Computed values

With r2SCAN, we obtain for MnIr₄ [No. 87] a net moment of 0.00 μB per atom.

Calculations on Ba₃Ni₂O₄(PO₄)₂ [No. 12] with PBE0 yield a net moment of 0.05 μB per atom.

With the Bethe-Salpeter equation (on r2SCAN's bands), we obtain for BaSrHg2O4 [R-3m] a binding energy of the lowest singlet exciton by the Bethe-Salpeter equation of 0.981 eV and a height of the lowest singlet exciton above the lowest triplet of 385.2 meV.

With r2SCAN+rVV10, we obtain for Fr₂HfI₆ [No. 225] a net moment of 0.00 μB per atom.

With r2SCAN, we obtain for β-TiFeH [No. 51] a shear modulus of 88 GPa and a Young's modulus of 217 GPa.

Calculations on Ba₃W₂O₉ [No. 164] with r2SCAN yield a volume of 15.0 Å³ per atom. When Ba3W2O9 (R-3c) is measured, the volume is 14.80 Å³/atom (diffraction).

With r2SCAN+U, we obtain for FeF4 [P21/c] (element: Li) a mean binding energy of Li in the voids of 6.51 eV per atom, a mean voltage on filling with Li of 6.51 V, a swelling on filling with Li of 4.4 %, a Li atoms taken up per formula unit of 1 and an energy above rivals once filled with Li of 1 meV per atom.

Calculations on RbGe3AsS5 [Cc] with r2SCAN+rVV10 yield an energy above competing phases of 25 meV/atom.

Calculations on ordered Ba₀.₅Sr₀.₅BiO₃ [No. 146] with HSE06 yield an energy of formation of -1.77 eV per atom.

Calculations on CaY₂Ir₆ [No. 141] with PBE yield an energy of formation of -0.70 eV per atom.

With r2SCAN, we obtain for CaYIr₄B₄ [No. 22] a shear modulus of 55 GPa and a Young's modulus of 152 GPa.

Calculations on BiCrO3 [Fd-3m] with r2SCAN+U yield a theoretical band gap of 0.00 eV. Experimentally, BiCrO3 (C2/c) has a band gap of 2.7 eV (approximate value).

With r2SCAN+rVV10, we obtain for molysite (ferric chloride) [No. 148] an exfoliation energy of 12.7 meV/Å².

Calculations on Lu₂Ti₂O₅Se₂ [No. 139] with r2SCAN yield an electronic permittivity by r2SCAN of 6.94.

Calculations on Cs4Tl3Fe2F11 [I4/mmm] with r2SCAN+U yield a volume of 20.6 Å³ per atom.

With PBEsol, we obtain for EuFe2P2 [I4/mmm] a PBEsol gap of the bands other than f, at the valence in the Hubbard-I limit of 0.0 eV.

Calculations on TlVS3 [P63mc] with r2SCAN+rVV10 yield a density of 5.31 g/cm³, an energy above competing phases of 101 meV/atom and a cohesive energy of 4.02 eV/atom.

Calculations on Mn₃WO₆ [No. 148] with r2SCAN+U yield a density of 6.16 g/cm³ and an energy above competing phases of 14 meV/atom.

With a learned potential, which relaxed it where DFT didn't, we obtain for Na4Cd2B2O7 [C2] a volume, as a learned potential alone relaxes it of 12.79 Å³ per atom, a formation energy, as a learned potential alone relaxes it of -1.981 eV per atom and an energy above rivals, as a learned potential alone relaxes it of 97 meV per atom.

With r2SCAN, we obtain for V₂Mn₄BeAl [No. 129] an energy of formation of -0.24 eV per atom.

With r2SCAN+U, we obtain for nickel chloride (NiCl₂) [No. 186] a density of 3.39 g/cm³ and an energy above competing phases of -438 meV/atom. As measured, NiCl2 (hexagonal, R-3m) has a density of 3.51 g/cm³.

Calculations on ordered Cs₀.₅Na₂.₅As [No. 156] with HSE06 yield a theoretical least direct gap of 0.38 eV.

With r2SCAN, we obtain for Y₃V₂N₆ [No. 139] a shear modulus of 100.5 GPa and a Young's modulus of 257 GPa.

With PBE, we obtain for LiYGe [No. 189] a net moment of 0.00 μB per atom.

With a learned potential, which relaxed it where DFT didn't, we obtain for barium pentafluoroaluminate (BaAlF₅) [No. 63] a volume, as a learned potential alone relaxes it of 14.41 Å³ per atom, a formation energy, as a learned potential alone relaxes it of -4.081 eV per atom and an energy above rivals, as a learned potential alone relaxes it of 26 meV per atom.

With r2SCAN+U, we obtain for K₄Ni₃F₁₂ [No. 123] an energy of formation of -2.54 eV per atom.

Calculations on B₄CO₄ [No. 9] with r2SCAN yield an energy of formation of -1.85 eV per atom.

With PBE, we obtain for Li₅AlS₄ [No. 11] a density of 1.87 g/cm³, an energy above competing phases of 8 meV/atom and a cohesive energy of 3.70 eV/atom.

With r2SCAN, we obtain for Hf6C [P-31m] a density of 12.74 g/cm³, an energy above competing phases of 42 meV/atom, a cohesive energy of 6.82 eV/atom and a states at Fermi level of 0.53 per eV per atom.

With r2SCAN+U, we obtain for Li₃Ni₂O₂F₃ [No. 139] an energy of formation of -2.36 eV per atom.

Calculations on Ba₂TbSbO₆ [No. 225] with r2SCAN yield a density of 7.14 g/cm³ and an energy above competing phases of -106 meV/atom.

Calculations on YBeB₂ [No. 55] with r2SCAN yield an energy of formation of -0.30 eV per atom.